TiRuIr2O8 [Pmmm], neutral ruthenium-on-iridium antisite (RuIr) (site 2 of 2), 24-atom cell by r2SCAN (remark: doubtful) => density of electronic states g(E) within roughly 0.4 eV on either side of the Fermi level 0.356 states/eV per atom, DOS spin polarization near EF -23.54 %, net μ_spin per cell 2.86 μB, max. atomic spin moment ms 0.981 μB
Cd2NF [R-3m], neutral cadmium vacancy (VCd), 28-atom cell, from the pure elements by LDA (remark: doubtful: it includes the strain energy of another functional's geometry) => ΔEf 1.46 eV
Cu4InGa3O8 [P-3m1] by PBE+D3(BJ) (remark: doubtful: it includes the strain energy of another functional's geometry) => ΔHf -1.21 eV per atom
InBi (indium bismuthide) [P4/nmm], (001) surface, 9.7 Å film by PBEsol (remark: doubtful) => density of electronic states g(E) within roughly 0.2 eV on either side of the Fermi level 0.331 states/eV per atom
HfMoN2 [P-6m2], (11-20) surface, 6.0 Å film by PBE => workfunction 3.95 eV
B2 ScAg [Pm-3m] by PET-OMat-S (machine-learned potential) => average volume per atom 20.3 Å³ per atom [observed: volume 19.86 Å³/atom (diffraction)]
2H-gallium arsenide, (10-10) surface, 17.5 Å film by LDA => E_vac − E_CBM 4.45 eV [observed: GaAs (F-43m): electron affinity 4.07 eV (p-type)]
Ti2ZrSSe5 [P3m1], neutral sulfur-on-selenium antisite (SSe) (site 4 of 5), 36-atom cell, from the pure elements by PBE+D3(BJ) => ΔEf -0.41 eV